Computed values

CrMnP2 (space group P-6m2), pressurized to 3 GPa
functional: PBEsol
net magnetization: 0.00 μB per atom

AlILiP (space group R3m)
functional: PBEsol
atomic volume: 26.1 A^3/atom

Ga2MnTi (space group Cmmm), ε_biax = +2.25% in the (001) plane
functional: SevenNet-l3i5 (machine-learned potential)
atomic volume: 14.7 A^3/atom

jadeite (NaAlSi2O6) (space group C2/c)
functional: MACE-MPA-0 (machine-learned potential)
atomic volume: 10.5 A^3/atom
experiment: volume = 10.03 Å³/atom (96 K, diffraction)

ordered PdGe0.5Si0.5 (space group P21/m)
functional: PBE
atomic volume: 15.9 A^3/atom

O4SnZr (space group C2)
functional: PBEsol
unit-cell parameter a: 10.37 Å
unit-cell parameter b: 5.820 Å
unit cell dimension c: 10.03 Å
crystal density: 3.010 g/cc
mean NN distance: 1.944 Å
∠(a, c) of the conventional cell: 92.40 deg

Mg4O7Zn3 (space group R-3m)
functional: LDA
remark: doubtful: it includes the strain energy of another functional's geometry
E_form: -2.55 eV/atom

AlGaInP3 (space group P3m1), same cell size and shape as InGaAlAs3
functional: MACE-MPA-0 (machine-learned potential)
Voigt–Reuss–Hill shear modulus: 33.08 GPa
Young's modulus E in the Hill approximation: 80.53 GPa
stiffness matrix element C11: 94.80 GPa
stiffness matrix element C12: 24.41 GPa
stiffness matrix element C13: 19.83 GPa
stiffness matrix element C33: 109.8 GPa